We ran r2SCAN+rVV10 on the (101) AlPdTe2 surface (space group I-42d) and found that its E_surf is 0.2 J m-2.
When Al23B8N32Sn (space group P1) is calculated with DFT (r2SCAN), the calculated band gap is 1.2 eV.
When ClHoO4W (space group P4/nmm) is calculated with DFT (r2SCAN), the bulk elastic modulus is 52 GPa.
When C8Sn3Zr9 (space group R-3m) (compare: mixture) is calculated with DFT-PBEsol, the GGA-PBEsol atomic volume is 14.92 Å³ per atom and the PBEsol formation energy is -0.753 eV atom⁻¹.
When CaLiN4PSrZn (space group P2_1) is calculated with DFT (r2SCAN), the net magnetic moment μ is 0.0 μB per atom.
When Hf4P8U3 (space group R-3m) is calculated with DFT (r2SCAN), the bulk elastic modulus is 96 GPa.
We ran DFT (r2SCAN) on the neutral Vac_S defect in tetrapalladium sulfide (Pd4S) (space group P-42_1c) and found that its change in total cell magnetization due to one vacancy is 0.00 μB.
We ran DFT (r2SCAN) on Fe5Ga (space group Cmmm) and found that its crystallographic density Dx is 7.99 g cm⁻³, its formation energy with respect to competing phases is 23 meV per atom, its energy of cohesion is 4.43 eV atom⁻¹ and its Fermi-level density of states is 0.52 per eV per atom.
When HN3NiO9 (space group P1) is calculated with r2SCAN+U+rVV10, the shear modulus G is 14 GPa and the Young's modulus is 36 GPa.
When Al7BaLa7Li16O32Si (space group I-4) is calculated with hybrid DFT (HSE06), the net magnetic moment μ is 0.0 μB per atom.
When Zr19VSb12N3Te (space group P312) is calculated with DFT (r2SCAN), the crystallographic density Dx is 7.67 g cm⁻³, the energy of cohesion is 5.41 eV atom⁻¹ and the Fermi-level density of states is 0.422 per eV per atom.
We ran RPBE on the (001) N9Nb8 surface (space group I-4m2) (slab: large) and found that its RPBE adsorption energy of CO is -0.32 eV.
We ran the study of a defect (r2SCAN+rVV10, against HSE06's band edges) on interstitial H in Y2CBr2 (space group R-3m) and found that its energy of formation of the defect with the Fermi energy at the gap centre, in the growth limit that favours it is -0.14 eV.
When the neutral Vac_Cu defect in Be4CuPd (space group F-43m) is calculated with r2SCAN+rVV10, the change in total cell magnetization due to one vacancy is 0.00 μB.
We ran DFT (r2SCAN) on Nb2Se (space group C2/m) and found that its crystallographic density Dx is 7.01 g cm⁻³, its formation energy with respect to competing phases is 8 meV per atom, its energy of cohesion is 5.74 eV atom⁻¹ and its Fermi-level density of states is 0.56 per eV per atom.
We ran r2SCAN0 on Cs8F14H8La4Na4O (space group Pmm2) and found that its calculated band gap is 4.8 eV.
We ran hybrid DFT (HSE06) on ZnTe (space group P63mc) and found that its calculated band gap is 2.3 eV. As measured, ZnTe (F-43m) has a band gap of 2.26 eV (298 K).
When the O_i defect in Nb6SbSi (space group Pm-3) is calculated with DFT (r2SCAN), the difference in total cell magnetic moment (with minus without one interstitial O atom) is 0.00 μB.
We ran band alignment in G0W0 (on r2SCAN's bands) on the (010) surface of GaAsO4 (space group P21/c) and found that its IP (G0W0) is 9.97 eV and its EA (G0W0, most stable surface) is 4.34 eV.
We ran r2SCAN+rVV10 on AlO(OH) (space group P63mc) and found that its shear modulus G is 67 GPa and its Young's modulus is 172 GPa. When AlO(OH) (Pmn21) is measured, the shear modulus is 145.2 GPa (single crystal, Brillouin scattering).
We ran DFT (r2SCAN) on face-centered cubic platinum (spin polarization neglected) and found that its calculated band gap is 0.0 eV. Experiment gives Pt (Fm-3m) a band gap of 0 eV (a metal, no gap).
We ran DFT-PBEsol on Lu4O21Sc11 (space group P-1) and found that its bulk elastic modulus is 187 GPa.
When F6PdSn (space group R-3) is calculated with DFT (r2SCAN), the crystallographic density Dx is 5.00 g cm⁻³, the formation energy with respect to competing phases is -58 meV per atom and the energy of cohesion is 3.81 eV atom⁻¹.
We ran RPBE on the (001) AsORuTb surface (space group P4/nmm) and found that its E_ads(H) from RPBE is -0.61 eV.
When Ca2HfO10Ta2Tl2 (space group P2_1/c) is calculated with DFT (r2SCAN), the volume is 15 Å³ per atom.
We ran hybrid DFT (HSE06) on β-beryllium nitride and found that its hole Fermi surface complexity factor (HSE06) is 1.6, its HSE06 hole effective mass along the lightest direction is 1.01 m0, its mh* in the heaviest direction (HSE06) is 1.79 m0, its smallest HSE06-calculated vertical energy distance from the hole band to the next band near the VB edge is 0.01 eV, its assured hole Fermi surface complexity factor (HSE06) is 1.6 and its assured hole DOS mass mdh calculated with the HSE06 hybrid functional is 1.63 m0.
We ran r2SCAN+U on nickel chromite (NiCr2O4) (space group P4_32_12) and found that its calculated minimum direct band gap is 2.09 eV. When NiCr2O4 (spinel, Fd-3m) is measured, the optical gap is 1.8 eV (ceramic, 298 K, UV-Vis absorption).
When Lu3Au3Sb4 (space group I-43d) is calculated with hybrid DFT (HSE06), the calculated minimum direct band gap is 1.18 eV.
We ran r2SCAN+rVV10 on Al4As7In4Sb (space group P222_1) and found that its crystallographic density Dx is 4.85 g cm⁻³, its formation energy with respect to competing phases is 25 meV per atom and its energy of cohesion is 3.55 eV atom⁻¹.
When the (101) surface of La2Ce4O11 (space group C2/m) (on: anion) is calculated with DFT (r2SCAN), the anion-site hydrogen adsorption energy ΔE_ads is -1.01 eV.
We ran DFT (r2SCAN) on La2CdAs4 (space group Cm) and found that its ΔHf is -1.1 eV atom⁻¹.
When normal spinel magnesium orthostannate (space group Fd-3m) is calculated with QSGW with the vertex, the quasiparticle band gap from QSGW including vertex corrections is 5.68 eV and the minimum vertical gap Eg,dir at the vertex-corrected QSGW level is 5.68 eV.